Simulation summary

DFT (r2SCAN) gives TbAl₃ (R-3m) a Tb 5d electron count per atom (filled states) of 2.6, an occupied Tb 5d band center relative to the Fermi level of -2.27 eV, an Al 3p electron count per atom (filled states) of 2.0 and an occupied Al 3p band center relative to the Fermi level of -3.17 eV. DFT (r2SCAN) predicts that ZrTa₃Ni₂ (Fmm2) has an ε1 at 633 nm of -6.1 and an imaginary part of the relative permittivity at 633 nm of 27. DFT (r2SCAN) gives V₃Cr (R-3m) a nearest-neighbour V–V distance of 2.52 Å and a dNN(V–Cr) of 2.53 Å. DFT (r2SCAN) predicts that MgZr₂TiC (P4/mmm) has a total magnetic moment per atom of 0.00 μ_B/atom. r²SCAN+rVV10 predicts that C₉H₁₄Br₂O₂ (P-1) has a C 2p electron count per atom (filled states) of 2.8, a band center ε_2p − E_VBM of occupied C states of -4.53 eV, a H 1s electron count per atom (filled states) of 0.7, a band center ε_1s − E_VBM of occupied H states of -4.74 eV, an O 2p electron count per atom (filled states) of 4.5 and a band center ε_2p − E_VBM of occupied O states of -3.27 eV. r²SCAN shifted to the HSE06 gap predicts that Li₂CdHfF₈ (I-4) has an ordinary refractive index at 589 nm of 1.52 and a c-axis refractive index at 589 nm of 1.54. DFT (r2SCAN) predicts that Pt₂NiGe (Fmmm) has a plasma energy of 1.70 eV, a root-mean-square Fermi velocity of 2.60 ×10⁵ m/s, a ρλ of 48.1 ×10⁻¹⁶ Ω m², a minimum plasma energy ħω_p of 1.58 eV, a highest plasma frequency ωp in any direction of 1.79 eV and a ρλ along the most favorable axis of 43.4 ×10⁻¹⁶ Ω m². Experiment gives SrCaSiO4 (α'L, Pna21) a density of 3.946 g/cm³ (X-ray density). DFT (r2SCAN) predicts that SrCaSiO4 (P21/m) has an energy above the ground-state hull of 48 meV per atom, a cohesive energy of 6.11 eV per atom and a mass density of 3.74 g/cc. DFT (r2SCAN) predicts that LaCeAg₂O₂Se₂ (P4mm) has a Se 4p electron count per atom (filled states) of 4.8 and a band center ε_4p − E_VBM of occupied Se states of -3.86 eV. r²SCAN+rVV10 shifted to the HSE06 gap predicts that Na₄TbY₃Te₈ (R-3m) (remark: 4f levels left out) has a calculated E_onset − Eg of 1.02 eV, an absorption threshold for vertical transitions at α = 10 μm⁻¹ of 2.94 eV, a coefficient of direct absorption for 589 nm light of 0.0076 per μm and a photovoltaic efficiency limit of a 0.5 μm film from direct optical transitions of 4.2 %. DFT (r2SCAN) gives Ca₂Pt₄InSi₃ (P-4m2) a volume-normalised absorption cross-section of a small spherical particle in water over 400–700 nm of 27 μm²/μm³ and a volume-normalised absorption cross-section of a small spherical particle in water over 700–1350 nm of 5.6 μm²/μm³. r²SCAN+U gives ZnVP₂O₇ (P2₁/c) a magnitude of the V quadrupole coupling constant of 2.07 MHz and a highest V NQR frequency of 0.424 MHz. r²SCAN+rVV10 predicts that C₁₇H₁₇ClN₂O₂ (Pc) has a N 2p electron count per atom (filled states) of 3.3, a band center ε_2p − E_VBM of occupied N states of -4.12 eV, a Cl 3p electron count per atom (filled states) of 5.1 and a band center ε_3p − E_VBM of occupied Cl states of -3.71 eV. DFT (r2SCAN) predicts that KRhF₅ (Imma) has a principal component of the electric field gradient at the potassium site of 0.41 ×10²¹ V/m², an EFG asymmetry (K) of 0.08, a magnitude of the K quadrupole coupling constant of 0.593 MHz, a highest K NQR frequency of 0.297 MHz, a principal component of the electric field gradient at the rhodium site of -10.1 ×10²¹ V/m² and an EFG asymmetry (Rh) of 0.12. r²SCAN+U+rVV10 gives Cs₂VBr₄F₂ (C2/m) a principal component of the electric field gradient at the cesium site of 4.77 ×10²¹ V/m², an EFG asymmetry (Cs) of 0.58, a magnitude of the Cs quadrupole coupling constant of 0.396 MHz, a highest Cs NQR frequency of 0.082 MHz, a principal component of the electric field gradient at the vanadium site of -1.51 ×10²¹ V/m² and an EFG asymmetry (V) of 0.01. DFT (r2SCAN) predicts that Ca4MgZn3 (R-3m) has a V/N of 25.9 Å³ per atom. Measurements on AgMnO2 (C2/m) find a band gap of 1.43 eV (powder, indirect optical transition). r²SCAN+U predicts that AgMnO₂ (Cmcm) has a calculated bandgap energy of 0.99 eV. DFT (r2SCAN) gives CePuAl₄ (F-43m) an average net Bader charge per Ce atom of 1.01 e, an average net Bader charge per Pu atom of 0.78 e and an average net Bader charge per Al atom of -0.45 e. DFT (r2SCAN) gives NaTcF₆ (R-3) a ΔHf of -2.55 eV per atom. r²SCAN+rVV10 gives Ba3YSb3 (C2/c) a calculated smallest direct gap including spin–orbit coupling (SOC) of 0.68 eV. DFT (r2SCAN) predicts that SrMgSn (P4/nmm) has a solar energy absorption of an opaque layer of 53 %, a light transmittance τv of a 10 nm layer of 13 %, a spectral width of the hyperbolic regime of 0.00 eV and an average interband dielectric loss factor ε″ over the 800–2500 nm band of 3.4. r²SCAN+rVV10 shifted to the HSE06 gap gives YAgNpS₄ (Imma) a refractive index n along [100] at λ = 589 nm of 2.57, a refractive index along the b axis at 589 nm of 2.76 and a c-axis refractive index at 589 nm of 2.64. r²SCAN+rVV10 predicts that NiH₆I₂ (C2/m) has an n-type DOS effective mass of 8.4 m₀, a Nc at 300 K of 6.1e+20 per cm³, a splitting between the lowest and second-lowest conduction bands of 3.57 eV, a hole effective mass of 5.0 m₀, a valence-band density-of-states effective mass of 9.1 m₀ and an effective density of states in the valence band at 300 K of 6.9e+20 per cm³. DFT (r2SCAN) gives Yb₂Pd₆In₁₃ (C2/m) a colour parameter L* of 85, an a* of 0.00, a b* (CIELAB color) of 1 and a C* of 1. DFT (r2SCAN) predicts that Sm2Pd2Cd (P4/mbm) has a reflectance at 450 nm of 45 %, a reflectance at 550 nm of 48 %, a reflectance at 633 nm of 51 % and a reflectance at 650 nm of 53 %. DFT (r2SCAN) gives Ti₃Pt₄As₄ (I-42m) a ΔHf of -0.83 eV per atom. r²SCAN+U predicts that NiCr2PaO8 (I-4m2) has a ΔHf of -2.21 eV per atom. DFT (r2SCAN) gives Ca₂Zn₂As₃ (C2/m) an elastic shear modulus of 37.9 GPa, a modulus of elasticity in tension of 93.9 GPa, a Poisson ratio of 0.24, a mass density of 4.76 g/cc, a hydrostatic bulk modulus of 59.6 GPa and an elastic anisotropy index Aᵁ of 0.41. DFT (r2SCAN) gives BaCoNiP₂ (I-4m2) a Bader volume averaged over Ba sites of 24.9 Å³, a Bader volume averaged over Co sites of 12.0 Å³, a Bader volume averaged over Ni sites of 12.2 Å³ and a Bader volume averaged over P sites of 20.8 Å³. r²SCAN shifted to the HSE06 gap + spin-orbit coupling gives TlMgBr₂Cl (P4/mmm) an ordinary refractive index at 589 nm of 2.06 and a c-axis refractive index at 589 nm of 2.08. DFT (r2SCAN) predicts that Ca₂RuH₆ (Fm-3m) has a principal component of the electric field gradient at the calcium site of 0.00 ×10²¹ V/m², a principal component of the electric field gradient at the ruthenium site of 0.00 ×10²¹ V/m², a principal component of the electric field gradient at the hydrogen site of 0.87 ×10²¹ V/m², an EFG asymmetry (H) of 0.00, a magnitude of the H quadrupole coupling constant of 0.060 MHz and a highest H NQR frequency of 0.045 MHz. r²SCAN+rVV10 predicts that CsPb3Br7 (C2/m) has a K/G of 2.47, a longitudinal elastic wave velocity (vl) of 2.54 km/s, a shear wave velocity of 1.30 km/s, an average sound velocity of 1.46 km/s, a T_Debye of 134 K and a glass limit of κ_lat of 0.27 W/(m·K).